DFT results

HSE06 run on Rh2VSn (I4/mmm) finished: cell volume per atom = 15 Å3/atom; vs measured: volume 15.04 Å³/atom (diffraction)
vdW-DF-cx run on SiB6 (Pm-3m) finished: cell volume per atom = 10 Å3/atom; vs measured: volume 10.06 Å³/atom (diffraction)
HSEsol run on pyrochlore Y2Ti2O7 (Fd-3m) finished: cell volume per atom = 11 Å3/atom; vs measured: volume 11.70 Å³/atom (293 K, diffraction)
B3LYP run on Heusler LiPd2Ge (Fm-3m) finished: cell volume per atom = 14 Å3/atom
vdW-DF-cx run on demicheleite-(Cl) (BiSCl) (Pnma) finished: cell volume per atom = 25 Å3/atom; vs measured: volume 25.33 Å³/atom (diffraction)
r²SCANh run on ZnMn2O4 (I41/amd) finished: cell volume per atom = 11 Å3/atom; vs measured: volume 10.80 Å³/atom (diffraction)
B3LYP run on defect chalcopyrite HgGa2Se4 (I-4) finished: cell volume per atom = 28 Å3/atom
r²SCAN-L run on SmRh2 (Fd-3m) finished: cell volume per atom = 18 Å3/atom; vs measured: volume 17.86 Å³/atom (diffraction)
AM05 run on halite (NaCl) finished: cell volume per atom = 23 Å3/atom; vs measured: volume 22.19 Å³/atom (diffraction)
vdW-DF3-opt2 run on chalcopyrite ZnSnP2 (I-42d) finished: cell volume per atom = 23 Å3/atom
BEEF-vdW run on YSAG (Y3Sc2Al3O12) finished: cell volume per atom = 12 Å3/atom; vs measured: volume 11.55 Å³/atom (diffraction)
RPBE run on Ca10Ge16B6O51 (Pba2) finished: cell volume per atom = 12 Å3/atom